## marcasite iron ditelluride (010) surface (Pnnm, #58), film 12.5 angstroms in thickness
DFT-LDA results
remark: doubtful
work function: 5.0 eV

## Ti₃NiO₆ (R3, #146), Co_Ti center (site 3 of 3), substitution level 1/12
DFT (PBE) results
net spin moment of the cell: 5 μB
largest spin moment on one atom: 2.097 μB

## zincblende Si₀.₅Ge₀.₅ (110) surface, film thickness: 5.9 Å, termination: H
DFT-LDA results
electron affinity: 3.4 eV

## AsP (C2, #5)
r²SCAN+D3(BJ) results
remark: doubtful: it includes the strain energy of another functional's geometry
formation energy: 0.1 eV/atom

## BiCu (112̄0) surface (P6₃/mmc, #194), film 6.6 angstroms in thickness
DFT (PBE) results
surface energy: 0.6 J/m2

## AlIr (112̄0) surface (R3̄m, #166), film 4.2 angstroms in thickness
DFT-LDA results
remark: doubtful
density of states within about 0.2 eV of the Fermi level: 1.125 states/eV per atom

## TiTaC (R3m, #160)
PET-OMat-S (machine-learned potential) results
volume: 14 Å³/atom

## chalcopyrite MgSiAs2 (I-42d), (110) surface, 8.4 Å film
CHGNet 0.3.0+D3(BJ) (machine-learned potential) results
surface energy: 0.7 J/m2

## Hf2TiSe6 (C2/m)
r²SCAN+D3(BJ) results
formation energy: -1.5 eV/atom

## 3C-SiC (F-43m), (110) surface, 15.5 Å film, hydrogen-capped
HSE06@PBE results
calculated band gap: 2.6 eV
experiment: bulk SiC (β, sphalerite, F-43m): band gap = 2.3 eV (298 K)

## TaIrO₄ (Pmn2₁, #31), La_Ta center, substitution level 1/4
vdW-DF-cx results
density of states within about 0.4 eV of the Fermi level: 0.269 states/eV per atom

## NiAs-type IrSn
DFT (PBEsol) results
volume: 19 Å³/atom
experiment: volume = 19.05 Å³/atom (diffraction)

## antiferrodistortive STO (100) surface, film 8.3 angstroms in thickness
r2SCAN meta-GGA results
electron affinity: 3.6 eV
experiment: SrTiO3 (Pm-3m): electron affinity = 3.9 eV

## ordered Si₂.₅Ge₀.₅C₂ (Cm, #8), neutral Va_C center (site 2 of 2), 30-atom supercell
DFT (PBE) results
density of states within about 0.4 eV of the Fermi level: 0.105 states/eV per atom

## Li₂MnO₂ (0001) surface (P3̄m1, #164), film 15.7 angstroms in thickness
DFT (PBE) results
remark: doubtful: it includes the strain energy of another functional's geometry
surface energy: 0.4 J/m2

## ordered MoS₁.₅Te₀.₅ (Cm, #8)
GLLB-SC results
calculated smallest direct gap: 1.657 eV